Calculated properties

fcc Ni
functional: SCAN
V/N: 10.5 A^3/atom
experimental value: volume = 10.94 Å³/atom (diffraction)

NaCoZr2F11 (C2/m), +2% uniaxial strain along [010]
functional: PBEsol
net magnetic moment μ: 0.20 μB/atom

tetragonal NbFeSr2O6 (P4/mmm)
functional: PBE
ΔH_f: -2.51 eV atom⁻¹

tetragonal PdAg2H4 (I4/mmm)
functional: PBE
remark: doubtful: the cell is unstable against strain in DFT
c11: 113.0 GPa
c12: 22.53 GPa
c13: 39.42 GPa
c33: 115.0 GPa
c44: -24.57 GPa